According to r2SCAN, Ta₃W₃Al₂ (R32) has a density of states N(E) averaged over approximately E_F ± 0.2 eV of 0.808 states/eV per atom, a G_VRH of 93.40 GPa, a Young's modulus (Voigt–Reuss–Hill average) of 245.5 GPa, an elastic stiffness coefficient c11 of 344.5 GPa, an elastic stiffness coefficient c12 of 145.3 GPa and an elastic stiffness coefficient c13 of 165.4 GPa.
At the optB86b-vdW level, antiperovskite Na₃OCl shows a volume of 18.1 A^3/atom. As measured, it has a volume of 18.18 Å³/atom (diffraction).
According to PBE, AlBP₂ (R3m) (-1.5% (112̄0) biaxial strain) has an energy difference ΔE with respect to the unstrained lattice of 5.926 meV per atom and an average in-plane stress (σ_xx + σ_yy)/2 (tensile > 0) of -3.948 GPa.
According to RPBE+D3, hcp Cd (-0.75% (101̄0) biaxial strain) (remark: doubtful) has a density of states N(E) averaged over approximately E_F ± 0.2 eV of 0.295 states/eV per atom and an energy difference ΔE with respect to the unstrained lattice of 1.079 meV per atom.
At the LDA level, ZnSe (Fm-3m) (remark: doubtful) shows a density of states N(E) averaged over approximately E_F ± 0.2 eV of 0.296 states/eV per atom.
At the MS2 level, YRh₃Ga (Pm3̄m) shows a computed bandgap of 0.00 eV.
At the PBEsol level, CrB-type NiB (-3.6% (100) biaxial strain) shows a volume of 7.6 A^3/atom. In experiments on unstrained NiB (Cmcm), the volume is 8.02 Å³/atom (diffraction).
At the PET-OMAD-S (machine-learned potential) level, ScInN2 (P3m1) shows a G_VRH of 46.84 GPa, a Young's modulus (Voigt–Reuss–Hill average) of 126.4 GPa, an elastic stiffness coefficient c11 of 219.0 GPa, an elastic stiffness coefficient c12 of 120.8 GPa, an elastic stiffness coefficient c13 of 101.5 GPa and an elastic stiffness coefficient c33 of 180.6 GPa.
At the r2SCAN level, AgCuSn₂ (P3̄m1) shows a B_0 of 74 GPa.
According to PBEsol, PtS (P4₂/mmc) (under 2.5 GPa pressure) has a B_0 of 162 GPa.
According to PET-OMat-S (machine-learned potential), Ga3NP2 (I-4m2) (+0.75% biaxial strain in the (001) plane) has an energy difference ΔE with respect to the unstrained lattice of 1.003 meV per atom and an average in-plane stress (σ_xx + σ_yy)/2 (tensile > 0) of 1.212 GPa.
According to HSE06@PBE, ordered GaP₀.₅As₀.₅ (P3m1) has a computed bandgap of 1.62 eV. When GaP0.5As0.5 (alloy, F-43m) is measured, the band gap is 2.0 eV (300 K).
At the PBEsol level, YCo₂B₂ (I4/mmm) shows an a of 3.511 Å, a c of 9.263 Å, a calculated density of 6.641 g/cm³ and a mean NN distance of 2.157 Å. In experiments on YCo2B2 (I4/mmm), a = 3.561 Å (298 K).
At the PBE level, ordered ZnS₀.₅Te₀.₅ (P3m1) (-3% (0001) biaxial strain) shows a volume of 23.5 A^3/atom.
At the r2SCAN level, TiWN (P3m1) shows a bulk resistivity × MFP, directional mean of 9.883 10⁻¹⁶ Ω m², a (ρλ)_ab of 10.30 10⁻¹⁶ Ω m², an out-of-plane (c-axis) ρλ product of 9.144 10⁻¹⁶ Ω m², a ν_H of 0.283, a polycrystalline longitudinal sound velocity of 6.412 km s⁻¹ and a v_t (polycrystal) of 3.526 km s⁻¹.
According to LDA, TaSiC2 (P3m1) has a volume of 11.9 A^3/atom.
According to PBEsol, antifluorite Rb2S (Fm-3m) (+0.75% uniaxial strain along [001]) has a CBM effective mass of 0.34 m0.
According to PBEsol, YNiSb (F4̄3m) has a B_0 of 101 GPa.
According to PET-OMat-S (machine-learned potential), YAuSn (P6₃mc) has a formation enthalpy of -0.85 eV atom⁻¹.
According to LDA, GaAl₂P₃ (I4̄m2) (-0.8% axial strain in the [001] direction) has an orientationally averaged effective hole mass (harmonic average) of 0.358 m0, an energy difference ΔE with respect to the unstrained lattice of 0.354 meV per atom and a uniaxial normal stress (compression negative) of -0.696 GPa.
At the HSE06@PBE level, β-CsCl shows a computed smallest valence-to-conduction band gap at the same k-point of 6.349 eV. Measurements on CsCl (Pm-3m) find a band gap of 8.2 eV.
According to PBEsol, RuNiSi₄ (P4/mmm) has a formation enthalpy of -0.43 eV atom⁻¹.
At the r2SCAN level, NaCl-type ScS shows an electron-phonon mass enhancement parameter λ of 0.913 and an electron mean free path (EMFP) at 300 K of 2.608 nm. Experiment gives it an electron–phonon coupling constant of 0.61 (rocksalt, ceramic, by McMillan's formula, specific heat with McMillan formula).
At the PBEsol level, cubic RuTe₂ shows a B_0 of 131 GPa.
According to PBEsol, 2H-CuGaO₂ (P6₃/mmc) (remark: without LO-TO splitting) has a highest Γ-point phonon frequency of 758 cm-1. Experiment gives CuGaO2 (rhombohedral delafossite, R-3m) a highest zone-centre phonon of 729 cm⁻¹ (Raman spectroscopy).
At the r2SCAN level, NbMoN2 (Pmm2) (on the lattice of WMoN2) shows an electron-phonon mass enhancement parameter λ of 0.525 and an electron mean free path (EMFP) at 300 K of 6.472 nm.
At the PET-OMAD-S (machine-learned potential) level, V₂C (P3̄m1) shows a G_VRH of 89.16 GPa, a Young's modulus (Voigt–Reuss–Hill average) of 235.4 GPa, an elastic stiffness coefficient c11 of 427.8 GPa, an elastic stiffness coefficient c12 of 115.3 GPa, an elastic stiffness coefficient c13 of 113.7 GPa and an elastic stiffness coefficient c33 of 422.1 GPa.
At the LDA level, ZrCoP (F-43m) shows an elastic stiffness coefficient c44 of 84.06 GPa, a ν_H of 0.291, a polycrystalline longitudinal sound velocity of 6.781 km s⁻¹, a v_t (polycrystal) of 3.682 km s⁻¹ and a Θ_D (elastic) of 500.2 K.
According to PBE, Ca₃MgS₄ (Pm3̄m) has a volume of 22.2 A^3/atom.
According to GW (G0W0 from PBE), Ga₃P₂Sb (I4̄m2) has a computed bandgap of 1.19 eV. As measured, Ga3P2Sb (alloy, F-43m) has a band gap of 1.7 eV (film, spectroscopic ellipsometry).
According to PBEsol0, RbN₃ (P4/mmm) (-1.5% (100) biaxial strain) has a computed bandgap of 5.66 eV.
At the PBEsol level, TiMoN (I41md) shows a B_0 of 195 GPa.